Computed values

DFT (LDA) run on rhombohedral Cu-Ni-Li compound Cu3Ni3Li2 (space group R-3m), 1/1 SL finished: density of states within about 0.4 eV of the Fermi level = 0.827 states/eV per atom
DFT-PBEsol run on RbAgCdSe2 (space group I-4m2) (remark: doubtful) finished: hole mass (harmonic mean over directions) = 1.372 m_e
DFT-HSE06 run on Y2SnGe (space group C2/m), 4 + 4 superlattice finished: formation energy = -0.92 eV per atom
DFT-PBEsol run on tetragonal bismuth tantalate (BiTaO4) (space group I41/amd) finished: volume = 15.6 Å³ per atom [measured: BiTaO4 (Pnna): volume 13.72 Å³/atom (diffraction)]
DFT-HSE06 run on Hf8VMo (space group P2/m), 1 + 1 superlattice finished: density of states within about 0.4 eV of the Fermi level = 0.652 states/eV per atom, spin polarisation near the Fermi level = -4.04 %, largest spin moment on one atom = 2.357 μB
PET-OMat-S (machine-learned potential) run on tetragonal Ir2Co2SiGe (space group P4/nmm), 2/2 SL finished: formation energy = -0.24 eV per atom
DFT-r2SCAN run on orthorhombic MoWBC2 (space group Imm2), 3/3 SL finished: formation energy = 0.35 eV per atom
DFT-r2SCAN run on trigonal cesium rubidium potassium arsenide (Cs3RbK2As2) (space group P3m1) finished: mean electron effective mass = 0.18 electron masses